{"formula": "La2PtSi2", "sg": "C2/m, monoclinic", "xc": "DFT (r2SCAN)", "volume [Å³ per atom]": 23.7}
{"formula": "Ca9ReO9", "sg": "P4/nmm, tetragonal", "xc": "DFT (r2SCAN)", "volume [Å³ per atom]": 13.8}
{"formula": "Ba5Al4Ge2O7", "sg": "P-31c, trigonal", "xc": "DFT (r2SCAN)", "volume [Å³ per atom]": 21.7}
{"formula": "Rh3Pt2Ga2", "sg": "Ibam, orthorhombic", "xc": "DFT (r2SCAN)", "volume [Å³ per atom]": 14.6}
{"formula": "Ca2CuAu2", "sg": "C2/c, monoclinic", "xc": "DFT (r2SCAN)", "volume [Å³ per atom]": 22.2}
{"formula": "GdSb17As6TeS35", "sg": "P1", "xc": "r2SCAN+rVV10", "volume [Å³ per atom]": 24.7}
{"formula": "RhIn2", "sg": "Cmcm, orthorhombic", "xc": "DFT (r2SCAN)", "volume [Å³ per atom]": 20.3}
{"formula": "LiHfRh4Ga2", "sg": "P4/mmm, tetragonal", "xc": "DFT (r2SCAN)", "volume [Å³ per atom]": 14.0}
{"formula": "TiFeCo2", "sg": "P4/mmm, tetragonal", "xc": "DFT (r2SCAN)", "volume [Å³ per atom]": 12.3}
{"formula": "BiInO4", "sg": "P2/c, monoclinic", "xc": "r2SCAN+rVV10", "volume [Å³ per atom]": 12.9}
{"formula": "TlSiTe2", "sg": "I-42m, tetragonal", "xc": "r2SCAN+rVV10", "volume [Å³ per atom]": 35.3}
{"formula": "Zr4AlBi2N2", "sg": "P63/mmc, hexagonal", "xc": "DFT (r2SCAN)", "volume [Å³ per atom]": 19.6}
{"formula": "Zn15Ti16RuO48", "sg": "R3", "xc": "HSEsol", "volume [Å³ per atom]": 10.0}
{"formula": "Cu2ReCl6", "sg": "R-3, rhombohedral", "xc": "r2SCAN+rVV10", "volume [Å³ per atom]": 21.2}
{"formula": "In3Hf6N4", "sg": "P-6m2, hexagonal", "xc": "DFT (r2SCAN)", "volume [Å³ per atom]": 15.8}
{"formula": "Sr8CrNb15O48", "sg": "P1, triclinic", "xc": "DFT (r2SCAN)", "volume [Å³ per atom]": 13.2}
{"formula": "PbSn9O20", "sg": "P2/c, monoclinic", "xc": "r2SCAN+rVV10", "volume [Å³ per atom]": 11.9}
{"formula": "HfNbC2", "sg": "P4/mmm", "xc": "DFT (r2SCAN)", "volume [Å³ per atom]": 11.8}
{"formula": "AgMg3Pd(PO4)3", "sg": "C2/c, monoclinic", "xc": "r2SCAN+rVV10", "volume [Å³ per atom]": 10.9}
{"formula": "ScAlF6", "sg": "Fm-3m, cubic", "xc": "DFT (r2SCAN)", "volume [Å³ per atom]": 13.9}
{"formula": "Ag16Cu8SbO4(PO4)7", "sg": "P1, triclinic", "xc": "DFT (r2SCAN)", "volume [Å³ per atom]": 13.0}
{"formula": "KTl3In4Te8", "sg": "P422, tetragonal", "xc": "r2SCAN+rVV10", "volume [Å³ per atom]": 33.0}
{"formula": "MnWN2", "sg": "P63/mmc, hexagonal", "xc": "DFT (r2SCAN)", "volume [Å³ per atom]": 10.1}
{"formula": "hexagonal nickel monotelluride", "xc": "DFT (r2SCAN)", "volume [Å³ per atom]": 18.5, "experiment": "volume 18.45 Å³/atom (diffraction)"}